{"compound": "CrAu4", "space_group": "I4/m", "system": "spins alternating (110) planes", "method": "GGA-PBE", "calculated energy gap [eV]": 0.00}
{"compound": "hcp Mg", "space_group": "P6_3/mmc, no. 194", "method": "AM05", "calculated energy gap [eV]": 0.00, "measured": "band gap = 0 eV (a metal, no gap)"}
{"compound": "ordered Sn0.75Si0.25O2", "space_group": "R-3, no. 148", "method": "MACE-MPA-0 (machine-learned potential)", "remark": "without LO-TO splitting", "ω_max(Γ) [cm^-1]": 708}
{"compound": "RhAl2", "space_group": "Fm-3m, no. 225", "method": "MACE-MPA-0 (machine-learned potential)", "lowest optical phonon frequency at Γ (imaginary shown as negative) [cm^-1]": 227.9}
{"compound": "InSe", "system": "2D form, biaxial strain ε∥ = +3%", "method": "LDA", "remark": "without LO-TO splitting", "ω_max(Γ) [cm^-1]": 221}
{"compound": "Na3AsS4", "space_group": "P-421c", "method": "HSE06@PBE", "calculated lowest direct band-gap energy E_dir [eV]": 2.536}
{"compound": "WMo3N4", "space_group": "P-6m2", "system": "+1.5% biaxial strain in the (0001) plane", "method": "GGA-PBE", "length of lattice vector a [Å]": 2.904, "lattice constant c [Å]": 11.36, "D_calc [g/cm³]": 10.56, "mean nearest-neighbour (NN) spacing [Å]": 2.170, "minimum distance from N to its nearest neighbors [Å]": 2.147, "longest N–neighbour distance in the first coordination sphere [Å]": 2.268}
{"compound": "TiWAlC", "space_group": "P-6m2, no. 187", "system": "ordering with P-6m2 symmetry, 0% of pairs unlike", "method": "r²SCAN", "electronic DOS in a window of about ±0.4 eV centered on the Fermi energy [states/eV per atom]": 0.374}
{"compound": "WPt", "space_group": "P4/mmm", "system": "-3% uniaxial strain along [110]", "method": "PET-OMat-S (machine-learned potential)", "lowest optical phonon frequency at Γ (imaginary shown as negative) [cm^-1]": 88.74}
{"compound": "ordered Mg0.25Zn0.75O", "space_group": "P3m1, no. 156", "system": "(0001) biaxial strain, ε = +0.8%", "method": "r²SCAN", "length of lattice vector a [Å]": 3.277, "lattice constant c [Å]": 10.28, "D_calc [g/cm³]": 4.940, "mean nearest-neighbour (NN) spacing [Å]": 1.979, "minimum distance from Zn to its nearest neighbors [Å]": 1.981, "longest Zn–neighbour distance in the first coordination sphere [Å]": 1.994}
{"compound": "HfSi2N4", "space_group": "Cc, no. 9", "method": "GGA-PBEsol", "D_calc [g/cm³]": 6.461, "mean nearest-neighbour (NN) spacing [Å]": 1.767, "length of lattice vector a [Å]": 6.218, "b lattice parameter [Å]": 9.615, "lattice constant c [Å]": 5.697, "angle between the a and c axes of the conventional cell [°]": 118.7}
{"compound": "CaF2-type CoSi2", "system": "(110) biaxial strain, ε = -1.6%", "method": "GFN1-xTB (tight binding)", "elastic strain energy [meV atom⁻¹]": 5.524, "half-trace of the in-plane stress tensor (compression negative) [GPa]": -4.239}
{"compound": "Janus SnSSe", "space_group": "P3m1, no. 156", "system": "+1.5% (0001) biaxial strain, out-of-plane dimension fixed", "method": "HSE06@PBE", "calculated energy gap [eV]": 1.41, "measured": "SnSSe (alloy, P-3m1): band gap = 1.59 eV (nanostructure, diffuse reflectance)"}
{"compound": "AgLiNb2O6", "space_group": "R3, no. 146", "method": "HSE06@PBE", "calculated energy gap [eV]": 4.28}
{"compound": "HfTi3Si4", "space_group": "Pm", "system": "+0.75% biaxial strain in the (001) plane", "method": "GGA-PBE", "longest Ti–neighbour distance in the first coordination sphere [Å]": 2.839, "out-of-plane strain ε⊥ for the (001) orientation [%]": -0.635}
{"compound": "Hf3NbO8", "space_group": "I-42m", "method": "GGA-PBE", "mean atomic volume [Å³/atom]": 11.2}